Simulation summary

Crystal	Space group	Case	lab value	Theory	Remark	Result
MgZrAs2	I41/amd	-	-	r²SCAN	-	volume 20.8 Å³ per atom
C15 LaNi2	Fd-3m	-	volume 16.29 Å³/atom (diffraction)	r²SCAN	-	volume 16.3 Å³ per atom
Ga15AlO16(OH)16	P2	-	-	HSE	-	theoretical band gap 5.30 eV
TiN (B1) at N richness 0.4	-	-	-	VASP (PBEsol)	-	share of {100} facets 100 %; mean work function 3.11 eV; spread of the work function 0 meV; mean surface stress 4.50 N/m
20 nm of Si with 7.5×10²⁰ cm⁻³ P on 1×10¹⁸ cm⁻³ B, after 0.0054 s at 1250 °C with 0.5 times the interstitials	-	-	-	VASP (r2SCAN) with the Fermi model	-	drive-in 13.3 nm; sheet resistance 195 Ω/sq; slope at the junction 1.18 nm/decade; active dopant at the surface 31.6 10¹⁹ cm⁻³
zinc-doped GaAs with a dopant concentration of 10^18.3 cm⁻³, annealed at 475 °C after growth at 550 °C, an anion share of 0.6 and a hydrogen partial pressure of 10^−1 bar	-	-	-	our DFT code (r2SCAN)	in holes, at the solubility limit	log10 of the doping limit per cm³ 20.34
zinc-blende BP	-	substitutional beryllium on the boron site	-	r2SCAN+rVV10, against HSE06's band edges	-	dopant acceptor level above the valence-band top 0.22 eV; defect's deepest level, from the nearer band edge 0.22 eV
GaTeCl	Pnnm	-	-	vdW-DF-cx	-	magnetic moment 0.00 μB per atom